We ran PET-MAD-S 1.6+D3(BJ) (machine-learned potential) on GaIn4BP6 (Cm) and found that its volume is 21.8 Å³/atom.

When MoW7N8 (molybdenum tungsten nitride) (Imm2) is calculated with r²SCAN, the volume is 10.1 Å³/atom.

We ran MACE-MPA-0 (machine-learned potential) on Ba3AsO (Pm-3m) and found that its volume is 31.4 Å³/atom.

We ran HSE on Li4OCl2 (I4/mmm) and found that its volume is 13.2 Å³/atom.

We ran HSE on KCuO2 (Cmcm) and found that its volume is 17.6 Å³/atom. Experiment gives it a volume of 17.33 Å³/atom (diffraction).

When CaZnO2 (calcium zinc oxide) (Pnma) is calculated with r²SCAN, the volume is 11.9 Å³/atom.

We ran r²SCAN on Sc5GeSe3S2 (Cm) and found that its volume is 21.2 Å³/atom.

When Sc2Ti2Ni8Al3Ga (Cm) is calculated with SevenNet-0 (machine-learned potential), the volume is 14.0 Å³/atom.

We ran GGA-PBEsol on In4SiCS2 (I-42m) and found that its volume is 23.4 Å³/atom.

We ran r²SCAN on Cd3HgTe4 (cadmium mercury telluride) (Amm2) and found that its volume is 37.0 Å³/atom.

We ran MACE-MPA-0 (machine-learned potential) on the La-Rh-Cu-Zn compound LaRhCuZn (R3m) and found that its volume is 19.9 Å³/atom.

We ran GGA-PBEsol on monoclinic yttrium orthoniobate and found that its volume is 12.1 Å³/atom. In experiments on it, the volume is 12.36 Å³/atom (diffraction).